Calculated properties

crystal	space group	case	method	remark	intrinsic resistivity at 300 K [micro-ohm cm]	experiment
MgAuSn	P63mc, hexagonal	-	GGA-PBEsol	-	13.3	-
rock-salt NbC	Fm-3m, cubic	(001) in-plane biaxial strain of +3%	GGA-PBEsol	-	28.2	unstrained NbC (Fm-3m): resistivity 35 μΩ cm (298 K)
Ni3Si	Pm-3m, cubic	-	GGA-PBEsol	doubtful	36.2	resistivity 90 μΩ cm (295 K, upper end of the range 80–90 quoted in a review's table)
hexagonal MoP	-	-	GGA-PBEsol	-	10.2	-